First-principles data

Calculations on Cu3Sn (P63/mmc) with LDA yield a volume per atom of 13.5 A^3/atom. Measurements on Cu3Sn (Cmcm) find a volume of 14.29 Å³/atom (293 K, diffraction).
With GGA-PBE, we obtain for hexagonal tantalum tin sulfide (Ta3SnS6) (P63/mcm) an E_f of -1.04 eV per atom.
Calculations on rhombohedral cadmium manganese selenide (Cd4MnSe5) (R3m) (at 2 GPa) with GGA-PBEsol yield a largest local magnetic moment (spin contribution) of 4.261 Bohr magnetons.
With GGA-PBE, we obtain for GeSi3O8 (P3) a calculated Eg of 4.74 eV.